{"formula": "BSe", "sg": "R3m, #160", "xc": "r²SCAN+D4", "calculated E_gap [eV]": 2.11}
{"formula": "Cu2HfBr6", "sg": "R-3", "xc": "hybrid DFT (HSE06)", "calculated E_gap [eV]": 3.03}
{"formula": "LuBiO4", "sg": "P4/nbm, #125", "xc": "hybrid DFT (HSE06)", "calculated E_gap [eV]": 2.13}
{"formula": "NiAs-type VS", "case": "NSP calculation", "xc": "r²SCAN+rVV10", "calculated E_gap [eV]": 0.00}
{"formula": "Ta7Mo2Hg", "sg": "P4/nmm, #129", "xc": "r²SCAN+rVV10", "calculated E_gap [eV]": 0.00}
{"formula": "LiTlO2", "sg": "R-3m, #166", "xc": "DD-r²SCANH with spin-orbit coupling", "calculated E_gap [eV]": 2.73}
{"formula": "Zr3Mo2Al3B", "sg": "P63/mcm, #193", "xc": "DFT (r2SCAN)", "calculated E_gap [eV]": 0.00}
{"formula": "Tl3SbO3", "sg": "P21/c, #14", "xc": "hybrid DFT (HSE06)", "calculated E_gap [eV]": 1.32}
{"formula": "Zn3(PO4)2", "sg": "P21/c", "xc": "hybrid DFT (HSE06)", "calculated E_gap [eV]": 5.52}
{"formula": "PbHfO4", "sg": "Pc, #7", "xc": "r²SCAN+rVV10", "calculated E_gap [eV]": 1.74}
{"formula": "Ca3Ir4Ge4", "sg": "I-43m, #217", "xc": "r²SCAN+rVV10", "calculated E_gap [eV]": 0.00, "experiment": "band gap = 0 eV (metallic, no gap)"}
{"formula": "3R-CuRhO2", "xc": "DFT (r2SCAN)", "calculated E_gap [eV]": 0.99, "experiment": "optical gap = 1.9 eV (roughly, at an unstated temperature, by diffuse reflectance, on a powder)"}
{"formula": "KTlCO3", "sg": "C2/c, #15", "xc": "hybrid DFT (HSE06)", "calculated E_gap [eV]": 4.52}
{"formula": "Th5GeS4", "sg": "I4/mmm, #139", "xc": "DFT (PBE)", "calculated E_gap [eV]": 0.00}
{"formula": "Ni5Cu2", "sg": "Immm, #71", "xc": "DFT (r2SCAN)", "calculated E_gap [eV]": 0.00}
{"formula": "SrOsO5", "sg": "P21/c, #14", "xc": "hybrid DFT (HSE06)", "calculated E_gap [eV]": 2.59}